Computed values

## InOBr in No. 59
PBE+D3(BJ) results
lattice constant a: 3.656 Å
lattice constant b: 4.083 Å
lattice constant c: 8.695 Å
observed: a = 3.611 Å (quoted from ICSD 24059, on the paper's own axes)

## NbWS4 in Pmma, sheet, 1 layer
rev-vdW-DF2 results
work function: 6.1 eV

## full-Heusler FeCo2In, (110) surface, slab thickness = 8.3 Å
DFT (PBEsol) results
density of states within about 0.2 eV of the Fermi level: 0.911 states/eV per atom
spin polarisation near the Fermi level: -43.34 %
largest spin moment on one atom: 2.748 μB

## Be2BrCl3 in Cm
rev-vdW-DF2 results
volume: 23 Å³ per atom

## Hf2CN in Pmmn, (010) surface, 6.8 Å film
DFT (PBEsol) results
mean distance to the nearest neighbour: 2.217 Å
distance between the film's outermost nuclei: 4.638 Å
shortest distance between two atoms: 2.148 Å

## MnCo3 in No. 47, (110) surface, slab thickness = 6.1 Å
MEAM (force field) results
surface energy: 1.7 J/m²

## GaBSb2 in No. 160, Si_Sb (next to 3 B and 1 Ga), substituted fraction x = 1/14
r2SCAN meta-GGA results
density of states within about 0.4 eV of the Fermi level: 0.098 states/eV per atom

## Ti2CN in No. 123, (110) surface, slab thickness = 10.7 Å
DFT (PBE) results
density of states within about 0.2 eV of the Fermi level: 0.321 states/eV per atom

## α-Si3N4, Ga_Si (site 2 of 2), substituted fraction x = 1/12
r²SCAN+rVV10 results
net spin moment of the cell: 1 μB
largest spin moment on one atom: 0.201 μB

## PbSb2O6 in No. 162
r2SCAN meta-GGA results
remark: doubtful: it includes the strain energy of another functional's geometry
energy of formation: -1.6 eV per atom

## Pb2SnSSe2 in P3m1, (11-20) surface, 6.5 Å film
DFT (PBE) results
surface energy: 0.4 J/m²

## CaSi2, thin film exposing the (11-20) face, ~8 Å thick, outermost Ca replaced by Cd
DFT (PBEsol) results
mean distance to the nearest neighbour: 2.618 Å
height between the outermost atoms: 6.397 Å
distance from a replaced site to the nearest atom of the rest of the film: 3.190 Å

## theta-Al2Cu in No. 140, (101) surface, slab thickness = 5.6 Å
DFT (PBEsol) results
density of states within about 0.2 eV of the Fermi level: 0.323 states/eV per atom

## ordered Hf0.75Zr0.25O2 in No. 1
DFT (PBE) results
density: 8.881 g/cm³
mean distance to the nearest neighbour: 2.083 Å
lattice constant a: 5.153 Å
lattice constant b: 5.204 Å
lattice constant c: 5.338 Å
mean distance from Hf to its 7 nearest neighbours: 2.154 Å

## InGa5Te6 in No. 8, nanosheet, 1 ML
optB88-vdW results
computed band gap: 1.4 eV

## BiSbS2Te, nanosheet
DFT (PBE) results
ionization potential: 6.0 eV